{"formula": "Si-doped wurtzite ZnO with Si on 2.08% of cation sites and charge-compensating vacancies on 2.08% of cation sites", "case": "zero stress, one Zn46SiO48 special quasirandom structure (SQS)", "xc": "r²SCAN+rVV10", "remark": "not checked against measurements", "a-axis lattice parameter [Å]": 3.223, "unit-cell dimension along the c axis [Å]": 5.183}
{"formula": "cubic rocksalt (B1) AlN with 25% ytterbium substitution on the cation sublattice", "case": "zero stress, one Al36Yb12N48 special quasirandom structure (SQS)", "xc": "r2SCAN", "remark": "not checked against measurements", "a-axis lattice parameter [Å]": 4.286}
{"formula": "cubic rocksalt (B1) AlN doped with germanium on 12.5% of the cation sites, charge-balanced by vacancies on 4.17% of the cation sites", "case": "zero stress, one Al40Ge6N48 special quasirandom structure (SQS)", "xc": "r²SCAN+rVV10", "remark": "not checked against measurements", "a-axis lattice parameter [Å]": 4.050}
{"formula": "(Al, V) co-doped rutile TiO2 with 1 Al and 1 V on Ti sites in 16 formula units", "case": "lowest-energy arrangement identified, zero stress, space group Cm (No. 8), axes of the ideal rutile cell with a ≤ b", "xc": "PBEsol", "remark": "not checked against measurements", "cell length a [Å]": 4.585, "lattice parameter b [Å]": 4.585, "length of lattice vector c [Å]": 2.929, "volume per f.u. [Å³]": 30.79, "largest deviation of α, β or γ from 90° [°]": 0.5}
{"formula": "(Bi, Li) co-doped SrTiO3 perovskite (1 Bi and 1 Li on Sr sites per 8 f.u.)", "case": "lowest-energy configuration found, zero stress, space group P4mm, pseudocubic axes with a ≤ b ≤ c", "xc": "r²SCAN+rVV10", "remark": "not checked against measurements", "cell length a [Å]": 3.881, "lattice parameter b [Å]": 3.881, "length of lattice vector c [Å]": 3.957, "volume per f.u. [Å³]": 59.61, "mean interoctahedral B–X–B bond angle [°]": 167.9}
{"formula": "NiAs-type rhodium monotelluride", "xc": "RPBE", "a-axis length [Å]": 4.0894, "length of lattice vector c [Å]": 5.7401, "experimental value": "a = 3.99, c = 5.66 Å (diffraction)"}
{"formula": "rutile TiO2 supercell (8 formula units) containing 1 oxygen vacancy and 2 Al substituting for Ti", "case": "lowest-energy configuration found, (110) film strained 50% of the way to the IrO2 lattice, space group Cm, ideal rutile axes with a ≤ b", "xc": "r²SCAN+rVV10", "remark": "not checked against measurements", "cell length a [Å]": 4.491, "lattice parameter b [Å]": 4.491, "length of lattice vector c [Å]": 3.058, "volume per f.u. [Å³]": 30.82, "largest deviation of α, β or γ from 90° [°]": 1.4}
{"formula": "rutile TiO2", "case": "(001) film strained 50% of the way to the lattice of MoO2, space group I-4, the ideal rutile cell's axes a ≤ b", "xc": "r²SCAN+rVV10", "remark": "not checked against measurements", "cell length a [Å]": 4.716, "lattice parameter b [Å]": 4.716, "length of lattice vector c [Å]": 2.910, "volume per f.u. [Å³]": 32.36}
{"formula": "cubic rocksalt (B1) Al0.75Sc0.25N with 4.17% gadolinium substitution on the cation sublattice", "case": "zero stress, one Al34Sc12Gd2N48 special quasirandom structure (SQS)", "xc": "r2SCAN", "remark": "not checked against measurements", "a-axis lattice parameter [Å]": 4.229}
{"formula": "wz-AlN with a cation-site In concentration of 8.33%", "case": "(0001) thin film under -2% biaxial strain, one quasirandom Al44In4N48 supercell", "xc": "PBEsol", "remark": "not checked against measurements", "a-axis lattice parameter [Å]": 3.083, "unit-cell dimension along the c axis [Å]": 5.107}
{"formula": "layered hexagonal (held flat) GaN with Mg on 16.7% of the cation sites and Si on 16.7% of the cation sites", "case": "stress-free, one quasi-random Ga32Mg8Si8N48 cell", "xc": "LDA", "remark": "not checked against measurements", "a-axis lattice parameter [Å]": 3.293, "unit-cell dimension along the c axis [Å]": 4.470}
{"formula": "HfO2:Ni (Pca2₁, 3.12% cation-site substitution, 1.56% of O sites vacant for charge balance)", "case": "zero stress, one Hf31NiO63 special quasirandom structure (SQS)", "xc": "PBEsol", "remark": "not checked against measurements", "a-axis lattice parameter [Å]": 5.225, "lattice constant b [Å]": 5.014, "unit-cell dimension along the c axis [Å]": 5.053}